| Compound | Symmetry | Functional | Remark | Result | observed |
|---|---|---|---|---|---|
| Ag<sub>2</sub>Nb<sub>3</sub>O<sub>7</sub>F<sub>3</sub> | Cc | HSE06 | - | calculated min. direct gap 3.20 eV; calculated E<sub>gap</sub> with SO coupling 3.04 eV | - |
| CdGe<sub>3</sub>O<sub>7</sub> | C2 | HSE06 | - | calculated min. direct gap 3.95 eV; calculated E<sub>gap</sub> with SO coupling 3.82 eV; density 5.69 g/cm^3; ΔE vs. competing phases 49 meV per atom | - |
| ilmenite-type magnesium metagermanate | - | HSE06 | - | calculated min. direct gap 6.10 eV | MgGeO3 (Pbca): optical gap = 5.68 eV (polycrystal, 295 K, diffuse reflectance) |
| Ba<sub>2</sub>SrNiNb<sub>2</sub>O<sub>9</sub> | P-3m1 | HSE06 | - | calculated min. direct gap 4.43 eV | - |
| CsMgSiTe<sub>3</sub> | Pbcn | HSE06 | - | calculated min. direct gap 2.75 eV | - |
| ordered Ba<sub>0.25</sub>Sr<sub>0.75</sub>Te<sub>0.5</sub>Se<sub>0.5</sub> | R3m | HSE06 | - | calculated min. direct gap 3.05 eV | - |
| half-Heusler yttrium platinum antimonide | - | HSE06 | - | calculated min. direct gap 0.79 eV; calculated E<sub>gap</sub> with SO coupling 0.57 eV | band gap = 0.16 eV (high-temperature resistivity) |
| Gd<sub>2</sub>Te<sub>2</sub>Se | R-3m | HSE06 | - | calculated min. direct gap 1.58 eV; calculated E<sub>gap</sub> with SO coupling 1.37 eV | - |
| LiHoTe2 | Fd-3m | HSE06 | 4f levels left out | calculated min. direct gap 1.52 eV; calculated E<sub>gap</sub> with SO coupling 1.21 eV | - |
| iron thiogallate (FeGa<sub>2</sub>S<sub>4</sub>) | I-4 | HSE06 | - | calculated min. direct gap 3.06 eV; calculated E<sub>gap</sub> with SO coupling 2.95 eV | - |
| YWSbO<sub>6</sub> | P2/c | HSE06 | - | calculated min. direct gap 4.14 eV | - |
| BeSiP2 | I-42d | HSE06 | - | calculated min. direct gap 1.85 eV | - |
| CaScAlSiO<sub>6</sub> | P2<sub>1</sub>/c | HSE06 | - | calculated min. direct gap 7.03 eV | - |
| Sr<sub>2</sub>TaO<sub>4</sub>Cl | Pbcm | HSE06 | - | calculated min. direct gap 5.81 eV; calculated E<sub>gap</sub> with SO coupling 5.79 eV | - |
| SnSi<sub>2</sub>S<sub>6</sub> | Fdd2 | r2SCAN+rVV10 | - | calculated min. direct gap 2.68 eV | - |
| ordered ZnSn<sub>0.5</sub>Si<sub>0.5</sub>N<sub>2</sub> | Pc | HSE06 | - | calculated min. direct gap 3.00 eV; calculated E<sub>gap</sub> with SO coupling 2.92 eV | - |
| half-Heusler NbRuSb | F-43m | HSE06 | - | calculated min. direct gap 2.33 eV; calculated E<sub>gap</sub> with SO coupling 1.00 eV | - |
| Mg2ZnTeSe2 | Imm2 | HSE06 | - | calculated min. direct gap 2.89 eV; calculated E<sub>gap</sub> with SO coupling 2.74 eV | - |
| Nb<sub>2</sub>WO<sub>8</sub> (niobium tungsten oxide) | Pmn2<sub>1</sub> | HSE06 | - | calculated min. direct gap 4.00 eV | - |
| Ba5(BO3)3Br | P63/m | r2SCAN | - | calculated min. direct gap 3.01 eV | - |
| BaBi<sub>2</sub>S<sub>4</sub> (barium bismuth sulfide) | R-3m | HSE06 | - | calculated min. direct gap 1.66 eV | - |
| Zn<sub>4</sub>PS<sub>2</sub>I | I-4 | HSE06 | - | calculated min. direct gap 2.70 eV; calculated E<sub>gap</sub> with SO coupling 2.64 eV; density 4.43 g/cm^3; ΔE vs. competing phases 38 meV per atom | - |
| GdRuO4 | C2/c | HSE06 | - | calculated min. direct gap 2.27 eV | - |
| In<sub>3</sub>TaS<sub>4</sub> (indium tantalum sulfide) | I-43m | r2SCAN | - | calculated min. direct gap 2.37 eV | - |